- CrBiMoSb3 [Pm], +1.2% uniaxial strain along [100]: PW91 (remark: doubtful) strain energy per atom 0.990 meV per atom, uniaxial stress (tension positive) 1.065 GPa
- diamond cubic Si [#227]: SevenNet-l3i5 (machine-learned potential) average volume per atom 20.4 Å³/atom; vs measured: volume 20.02 Å³/atom (300 K, diffraction)
- Bi2 In3 Sb2 Sc1 Te12, atomically thin sheet, both in-plane lattice constants changed by +1.5%: DFT (PBE) (remark: doubtful) EA 5.05 eV
- Co1 Ni1 O4, atomically thin sheet, +2% uniaxial strain along the shortest lattice vector: DFT (PBEsol) magnetic moment 0.17 Bohr magnetons per atom
- Ag2 Si2 Sr1 [#139]: PET-OMat-S (machine-learned potential) average volume per atom 20.5 Å³/atom; vs measured: volume 20.11 Å³/atom (diffraction)
- As1 P6 Ru16 V6 [#225]: DFT (PBE) largest single-site spin moment (m_max) 0.000 Bohr magnetons
- A15 Ta₃Sn: WC density of states within about 0.2 eV of the Fermi energy 1.127 states/eV per atom
- Co3 Li2 Nb1 O8 [#186]: PBE+U unit-cell edge length a 5.759 Å, c-axis lattice parameter 9.411 Å
- Cs2 F12 Ni3 Zr1 [#166]: DFT (PBE) (remark: doubtful) calculated band gap Eg 0.79 eV
- Si2 V1 [#70]: PET-MAD-S 1.6 (machine-learned potential) average volume per atom 12.4 Å³/atom; vs measured: Si2 V1 (P6422): volume 12.82 Å³/atom (diffraction)
- BaHg2Si2Se7 [Pc]: DFT (PBE) (remark: doubtful: it includes the strain energy of another functional's geometry) formation enthalpy -0.57 eV atom⁻¹
- ordered CuScS₁.₅Se₀.₅ [#5]: PET-OMat-S (machine-learned potential) average volume per atom 21.9 Å³/atom